Calculated properties

Crystal & Symmetry & System & Functional & V/N [Å³ per atom] & lab value \\
\hline
Hf3ZrC2N2 & Cmmm & - & DFT-PBEsol & 11.9 & - \\
stannite Cu$_2$HgSiTe$_4$ & I-42m & +2% biaxial strain in the (110) plane & DFT-PBEsol & 28.0 & - \\
fluorite-type nickel disilicide & - & -2.25% biaxial strain in the (110) plane & DFT-PBEsol & 12.8 & unstrained NiSi2 (Fm-3m): volume = 13.17 Å³/atom (diffraction) \\
NaAuO$_2$ (sodium aurate) & C2/m & - & PET-OMAD-S (machine-learned potential) & 13.4 & - \\